Computed values

cubic sodium tin phosphide Na8SnP4 (space group Fd-3m, no. 227)
functional: r²SCAN
volume: 24.2 Å³ per atom

tetragonal AgGaGeSe4 (space group I-4, no. 82)
functional: r²SCAN+rVV10
volume: 25.4 Å³ per atom

hexagonal rubidium rhodium bromide Rb3Rh2Br9 (space group P6_3/mmc, no. 194)
functional: r²SCAN+rVV10
volume: 30.0 Å³ per atom

orthorhombic O5STi (space group Pnma, no. 62)
functional: r²SCAN
volume: 13.7 Å³ per atom
observed: volume 12.95 Å³/atom (298 K, diffraction)